Computed values

| Compound | Space group | System | Theory | Remark | Result | observed |
|---|---|---|---|---|---|---|
| Sn<sub>2</sub>In<sub>2</sub>Te<sub>5</sub> | P3m1 | P3m1 configuration, 21% heteroatomic pairs | rMS-RPBEl | doubtful: it includes the strain energy of another functional's geometry | relative energy taking the P-3m1 atomic ordering with 29% unlike-species pairs as zero 0.832 meV atom⁻¹ | - |
| Sn<sub>3</sub>Pb<sub>3</sub>STe<sub>5</sub> | Cm | - | HSE06 | - | shortest center-to-vertex distance in the Sn coordination polyhedron 2.630 Å; distance from Sn to its farthest first-shell neighbor 3.647 Å | - |
| Co7Ni5 | Pmm2 | +3% uniaxial strain along [001], other dimensions held | PBEsol | - | average nearest-neighbor distance 2.441 Å; shortest center-to-vertex distance in the Ni coordination polyhedron 2.445 Å; distance from Ni to its farthest first-shell neighbor 2.511 Å | - |
| Sc<sub>3</sub>FeS<sub>6</sub> | R-3 | moments aligned ferromagnetically | HSE06 | - | net magnetic moment μ 0.1 μB per atom | - |
| C<sub>4</sub>H<sub>6</sub>N<sub>4</sub>O<sub>3</sub>Se<sub>2</sub> | P-1 | -2.4% biaxial strain in (100), no Poisson relaxation | r2SCAN+D3(BJ) | - | average nearest-neighbor distance 1.259 Å; shortest center-to-vertex distance in the O coordination polyhedron 1.235 Å; distance from O to its farthest first-shell neighbor 1.613 Å | - |
| NiAl | R-3m | - | r2SCAN | - | calculated energy gap 0.0 eV | NiAl (CsCl structure, Pm-3m): band gap 0 eV (metallic, no gap) |
| MgCd3O4 | Cmmm | Imma order | HSE06 | - | heat of formation -1.4 eV/atom | - |
| Sc<sub>2</sub>PdSi<sub>2</sub> | C2/m | uniaxial [001] strain of -1.2% | r2SCAN | - | unit-cell edge length a 10.08 Å; unit-cell edge length b 4.076 Å; lattice constant c 9.425 Å; crystallographic density D<sub>x</sub> 4.886 g/cm^3; average nearest-neighbor distance 2.547 Å; shortest center-to-vertex distance in the Pd coordination polyhedron 2.421 Å | - |
| Ca<sub>4</sub>Al<sub>4</sub>P<sub>4</sub>CN<sub>3</sub> | I4mm | at the lattice parameters of Ca<sub>4</sub>Fe<sub>4</sub>P<sub>4</sub>CN<sub>3</sub> | r2SCAN-L | - | density of states N(E) averaged over approximately E<sub>F</sub> ± 0.4 eV 0.286 states/eV per atom | - |
| CdSnO<sub>2</sub> | I-42d | - | MACE-MPA-0 (machine-learned potential) | - | heat of formation -1.1 eV/atom | - |
| SnZnSSe | P3m1 | - | TASK | - | effective mass of electrons 0.62 m_0 | - |
| NiPdSn<sub>2</sub> | P2<sub>1</sub>/m | - | PET-OMat-S (machine-learned potential) | - | V/N 18 Å³ per atom | - |
| TiGeO4 | I-4 | on the lattice of SiGeO4 | CAM-B3LYP | - | optical absorption threshold at 10 per micron 9.872 eV; optical reflectivity at a wavelength of 589 nm 5.266 %; n(589 nm) 1.596; imaginary refractive index (589 nm) 0.000; n(193 nm) 1.717; imaginary refractive index (193 nm) 0.000 | - |
| Be<sub>2</sub>Mg<sub>3</sub>SSe<sub>4</sub> | I-4m2 | - | evGW@r2SCAN | - | calculated energy gap 4.7 eV | - |
| B-type Y<sub>2</sub>O<sub>3</sub> | - | - | r2SCAN | - | V/N 14 Å³ per atom | Y2O3 (Ia-3): volume 14.91 Å³/atom (diffraction) |
| Cs<sub>2</sub>Ag<sub>2</sub>HfS<sub>4</sub> | C222 | at the lattice parameters of Cs<sub>2</sub>Na<sub>2</sub>HfS<sub>4</sub> | PBEsol | - | calculated energy gap 1.7 eV | - |